Computed values

Ni3BeSi4 in R-3m by r2SCAN meta-GGA → formation energy -0.4 eV/atom
Co8B in Fm-3m by r2SCAN meta-GGA → formation energy 0.1 eV/atom
orthorhombic Ge4Mo2O9 in Pbam, No. 55 by r2SCAN+U → formation energy -1.7 eV/atom
monoclinic WMnZn2S6 in Pc, No. 7 by r2SCAN+rVV10 → formation energy -0.8 eV/atom
monoclinic Pt2Rb9C4I5 in C2/m, No. 12 by r2SCAN+rVV10 → formation energy -0.9 eV/atom
tetragonal BeFe5B2 in I4/mcm, No. 140 by r2SCAN meta-GGA → formation energy -0.2 eV/atom
triclinic TaY2Te5 in P-1, No. 2 by r2SCAN+rVV10 → formation energy -1.2 eV/atom
BiTi2O6 in P-31m by r2SCAN+rVV10 → formation energy -2.6 eV/atom
hexagonal In2MgSrO5 in P-6m2, No. 187 by r2SCAN meta-GGA → formation energy -2.2 eV/atom
trigonal W2InN5 in P3, No. 143 by r2SCAN meta-GGA → formation energy -0.3 eV/atom
tetragonal Sc2SrBa2O6 in I4/mmm, No. 139 by r2SCAN meta-GGA → formation energy -3.4 eV/atom
triclinic PdOsLu in P1, No. 1 by r2SCAN meta-GGA → formation energy -0.6 eV/atom
orthorhombic sodium tellurate(VI) in Pbcn, No. 60 by r2SCAN+rVV10 → formation energy -1.6 eV/atom [measured: Na2TeO4 (phase not stated): formation enthalpy -313 kcal/mol, or -1.94 eV/atom (298 K)]
monoclinic CuCaGe2O6 in C2/c, No. 15 by r2SCAN+U → formation energy -2.0 eV/atom
monoclinic VCrF8 in P2, No. 3 by r2SCAN+U+rVV10 → formation energy -2.9 eV/atom
triclinic Ga4Fe4MnCd3S16 in P1, No. 1 by r2SCAN meta-GGA → formation energy -0.7 eV/atom
B2 MnV by r2SCAN meta-GGA → formation energy -0.2 eV/atom
rhombohedral RhSCl in R-3m, No. 166 by r2SCAN meta-GGA → formation energy -0.8 eV/atom
Ca3AgCoFe3O12 in R3 by r2SCAN meta-GGA → formation energy -1.8 eV/atom
tetragonal stannic fluoride in I4/mmm, No. 139 by r2SCAN+rVV10 → formation energy -2.7 eV/atom [measured: formation enthalpy -1171 kJ/mol]
Ga3C in P6/mmm by r2SCAN meta-GGA → formation energy 0.3 eV/atom
orthorhombic MoSnAu2S6 in Imm2, No. 44 by r2SCAN+rVV10 → formation energy -0.1 eV/atom
2H-barium cobaltate by r2SCAN+U → formation energy -2.0 eV/atom
rhombohedral BiAl5P4 in R-3m, No. 166 by r2SCAN+rVV10 → formation energy -0.3 eV/atom